Task: estimate the r²SCAN result for trigonal ordered Ge0.5SiSn0.5C (P3m1).
Answer: lattice constant a 3.499 Å and lattice constant c 8.802 Å

Task: estimate the r²SCAN result for Hf3TaSi8 (C222).
Answer: lattice constant a 8.512 Å, lattice constant b 8.788 Å and lattice constant c 4.982 Å

Task: estimate the r²SCAN result for Ni substituting for Ir in A15 V3Ir (Pm-3n) (25% Ni).
Answer: lattice constant a 4.735 Å, mean distance from the doped site to its 12 nearest neighbours 2.631 Å and change in volume per atom -1.653 %

Q: What does GGA-PBE give for a thin (001)-oriented layer of nickel indium antimonide Ni3In2Sb2 (about 10 Å thick (on the ordered crystal's own axes))?
A: The lattice constant a is 4.114 Å, the lattice constant b is 12.24 Å, the mean distance to the nearest neighbour is 2.572 Å and the height between the outermost atoms is 8.522 Å.

Q: What does GGA-PBEsol give for a substitutional Cl impurity at the O site (Cl(O)) (6-fold site) in tetragonal strontium nickel tungsten oxide Sr2NiWO6 (I4/m) (1 in 18)?
A: The lattice constant a is 5.529 Å, the lattice constant c is 8.247 Å, the mean distance from the doped site to its 2 nearest neighbours is 2.364 Å and the change in volume per atom is 4.676 %.

Task: estimate the GGA-PBE result for SrBiO2Br (Cmcm).
Answer: lattice constant a 5.847 Å, lattice constant b 13.17 Å, lattice constant c 5.730 Å, density 6.148 g/cm³, mean distance to the nearest neighbour 2.523 Å and shortest distance between two atoms 2.229 Å
Experimentally, it has a = 5.768, b = 12.825, c = 5.646 Å (diffraction, on the paper's own axes).

Task: estimate the GGA-PBE result for a substitutional O impurity at the F site (O(F)) in cubic calcium lead fluoride Ca3PbF8 (Pm-3m) (1 in 16).
Answer: lattice constant a 5.623 Å, mean distance from the doped site to its 10 nearest neighbours 2.659 Å and change in volume per atom -1.141 %

Q: What does GGA-PBE give for rutile (TiO2)?
A: The lattice constant a is 4.645 Å and the lattice constant c is 2.965 Å.
As measured, TiO2 (P42/mnm) has a = 4.593 Å (rutile).

Task: estimate the GGA-PBE result for monoclinic VMoNi4 intermetallic (C2/m).
Answer: lattice constant a 8.473 Å, lattice constant b 2.588 Å, lattice constant c 7.210 Å, density 8.857 g/cm³, mean distance to the nearest neighbour 2.529 Å and β of the conventional cell 115.1 °

Task: estimate the GGA-PBE result for a substitutional Ni impurity at the Co site (Ni(Co)) in half-Heusler MnCoSb (F-43m) (1 in 8).
Answer: lattice constant a 5.827 Å, mean distance from the doped site to its 8 nearest neighbours 2.539 Å and change in volume per atom 0.422 %

Task: estimate the GGA-PBE result for orthorhombic silver bismuth oxide AgBiO2 (Pmc2_1).
Answer: lattice constant a 4.617 Å, lattice constant b 5.965 Å, lattice constant c 4.884 Å, density 8.614 g/cm³, mean distance to the nearest neighbour 2.275 Å and shortest distance between two atoms 2.168 Å

Task: estimate the GGA-PBE result for a substitutional O impurity at the N site (O(N)) in willemite-II Si3N4 (1 in 16).
Answer: lattice constant a 6.510 Å, mean distance from the doped site to its 3 nearest neighbours 1.836 Å and change in volume per atom 0.988 %